Simulation summary

EAM (force field) run on Fe3Pt2Ni2 (P-1) finished: volume = 11.8 Å³/atom
LDA run on AgSe3I (Pmna), S substituting for Se (3-fold site), 1 in 24 (remark: doubtful: it includes the strain energy of another functional's geometry) finished: substitution energy = -0.11 eV
HISS run on Mg4La2PtPd (Amm2), (010) surface, 10.7 Å film finished: density of states within about 0.2 eV of the Fermi level = 0.610 states/eV per atom
LDA run on hexagonal Sc3Zr (#187) (remark: doubtful: it includes the strain energy of another functional's geometry) finished: energy of formation = 0.04 eV/atom
r2SCAN-L run on cubic Rh2CuSi (#225), Zn_Cu defect, site fraction 1/8 (remark: doubtful: it includes the strain energy of another functional's geometry) finished: substitution energy = -0.64 eV
r2SCAN+SOC run on tetragonal MgLu2Ge2 (#127) finished: density of states within about 0.2 eV of the Fermi level = 0.228 states/eV per atom
MACE-MPA-0 (machine-learned potential) run on β-Sn3N4 finished: elastic Debye temperature = 329.3 K
MACE-MPA-0 (machine-learned potential) run on tetragonal Ti2Ag (#139), Sn_Ti defect, site fraction 1/18 finished: substitution energy = -0.11 eV
SCAN+rVV10 run on rhombohedral Rb3NbSe3Te (#160), neutral Te_Se defect, vs. pure elements, 32 atoms/cell (remark: doubtful: it includes the strain energy of another functional's geometry) finished: defect formation energy = 0.71 eV
GGA-PBEsol run on tetragonal Sc3RhCo2 (#123), (110) facet, 8.8 Å thick film finished: net moment = 0.00 μB/atom
GGA-PBEsol run on Si (P21/m), (010) surface, 5.8 Å film, hydrogen-capped finished: ionization energy = 5.27 eV
r2SCAN+D3(BJ) run on orthorhombic CN (#58), Be_N defect, site fraction 1/16 (remark: doubtful: it includes the strain energy of another functional's geometry) finished: substitution energy = 2.55 eV
r²SCAN run on hexagonal BaIrO3 (#186) finished: volume = 14.7 Å³/atom; vs experiment: BaIrO3 (Pm-3m): volume = 13.79 Å³/atom (diffraction)
r²SCAN run on tetragonal PtAu (#123) (remark: doubtful: the cell and its end members may not have kept one structure) finished: energy of mixing from Pt and Au in the Fm-3m structure = 79.48 meV/atom
N12 run on rhombohedral CrAlF6 (#148), neutral Va_Al defect, vs. pure elements, 32 atoms/cell (remark: doubtful: it includes the strain energy of another functional's geometry) finished: defect formation energy = 11.58 eV
HSE run on monoclinic YScMn2CSi2 (#8), (010) facet, 5.5 Å thick film finished: net moment = 1.01 μB/atom